We ran SevenNet-l3i5 (machine-learned potential) on TiMoN2 (titanium molybdenum nitride) (No. 194) and found that its volume per atom is 10.1 Å³ per atom.

When Sc2MoN2O2 (P-6m2) is calculated with PBEsol, the volume per atom is 11.9 Å³ per atom.

When FeWN2 (iron tungsten nitride) (No. 187) is calculated with PBEsol, the volume per atom is 9.3 Å³ per atom.

When WCu (P4/nmm) (+0.8% biaxial strain in the (100) plane) is calculated with PBEsol, the volume per atom is 14.0 Å³ per atom.

When As4B3In2N (No. 160) is calculated with PBE, the volume per atom is 16.7 Å³ per atom.

When NaAgSe (sodium silver selenide) (No. 129) (biaxially strained by +0.75% in the (001) plane) is calculated with LDA, the volume per atom is 20.3 Å³ per atom.

When In4P2AsSb (P-4m2) (+0.75% biaxial strain in the (001) plane) is calculated with PBEsol, the volume per atom is 28.5 Å³ per atom.

When Hf3Ti3C4 (hafnium titanium carbide) (No. 156) (pressurized to 8 GPa) is calculated with WC, the volume per atom is 13.0 Å³ per atom.

We ran PBE on wurtzite AsIn (No. 186) and found that its volume per atom is 29.6 Å³ per atom. In the lab, AsIn (F-43m) shows a volume of 27.79 Å³/atom (diffraction).

When CaFeOS (Cmc21) (at 4 GPa) is calculated with MACE-MPA-0 (machine-learned potential) (remark: doubtful: it relaxed to a cell whose proportions differ from the given one's by over 8%), the volume per atom is 17.2 Å³ per atom. When CaFeOS (P63mc) at ambient pressure is measured, the volume is 17.29 Å³/atom (293 K, diffraction).

We ran PET-OMat-S (machine-learned potential) on intermetallic Fe4Ni (No. 139) and found that its volume per atom is 11.6 Å³ per atom.

When InGaN2 (F-43m) is calculated with PBE, the volume per atom is 13.9 Å³ per atom.

When TiNbO4 (titanium niobium oxide) (No. 65) is calculated with MACE-MPA-0 (machine-learned potential), the volume per atom is 11.5 Å³ per atom.

We ran PBE on Y2Cl3 (yttrium chloride) (No. 12) and found that its volume per atom is 27.1 Å³ per atom.

When Na (No. 229) is calculated with PBEsol, the volume per atom is 36.3 Å³ per atom. In experiments on Na (Im-3m), the volume is 37.71 Å³/atom (5 K, diffraction).

We ran PW91 on simple cubic Ge and found that its volume per atom is 20.0 Å³ per atom. As measured, Ge (Fd-3m) has a volume of 22.63 Å³/atom (298 K, diffraction).